crystal & space group & system & lab value & theory & atomic volume [Å3/atom] \\
\hline
C7H5NO5 & P-1, triclinic & -1.5% biaxial strain in the (001) plane & unstrained C7H5NO5 (P-1): volume = 10.21 Å³/atom (298 K, diffraction) & PET-OMat-S+D3(BJ) (machine-learned potential) & 9.7 \\
Y2NiZn & P21/m & -0.8% uniaxial strain along [001] & - & GGA-PBEsol & 20.7 \\
kyanite (Al2SiO5) & P-1 & -1.6% uniaxial strain along [100] & unstrained Al2SiO5 (P-1): volume = 9.14 Å³/atom (diffraction) & PET-OMAD-S (machine-learned potential) & 9.2 \\
MoS2 & R-3m, rhombohedral & - & MoS2 (R3m): volume = 17.73 Å³/atom (diffraction) & r2SCAN+D3(BJ) & 17.7 \\